Simulation summary

[GGA-PBEsol] GaAlInB₂N₅ (Cm, No. 8), -2.4% biaxial strain in the (001) plane, other dimensions held: strain energy Es = 18.70 meV per atom, mean in-plane normal stress in the tension-positive convention = -14.01 GPa
[HISS] B2 LuZn: cell volume per atom = 21.5 Å³/atom [measured: volume = 21.27 Å³/atom (diffraction)]
[PET-MAD-S 1.6 (machine-learned potential)] Ti₂CdC MAX phase: E_f = -0.67 eV per atom
[HSE06] Mo₃Rh₂Pt (P6̄m2, No. 187), on the lattice of Mo3Rh2Ni: electronic DOS in a window of about ±0.2 eV centered on the Fermi energy = 0.643 states/eV per atom
[r²SCAN] PbZn₃Se₂Te₂ (R3m, No. 160): reciprocal of the direction-averaged inverse hole effective mass = 0.395 m_0
[optB86b-vdW+U] Yb₄Sb₂O (I4/mmm, No. 139) (remark: 4f levels left out): computed VBM–CBM gap = 0.52 eV
[GGA-PBEsol] Al₂TeSe₄ (I4/m, No. 87) (remark: doubtful): electron effective mass = 0.25 m_0
[HSE06] BaRh₂Zn₃ (P6/mmm, No. 191) (remark: without LO-TO splitting): highest optical phonon frequency at Γ = 223 cm^-1
[GGA-PBEsol] KHgInBr₆ (P312, No. 149): electron effective mass = 0.39 m_0
[GGA-PBEsol] BaLu2O4 (Cmcm): computed direct gap Eg,dir = 2.658 eV
[GGA-PBEsol] Ni₅GeAl (P4/mmm, No. 123): bulk modulus B0 = 167 GPa
[vdW-DF2] Zr₂InN (R3m, No. 160): cell volume per atom = 18.9 Å³/atom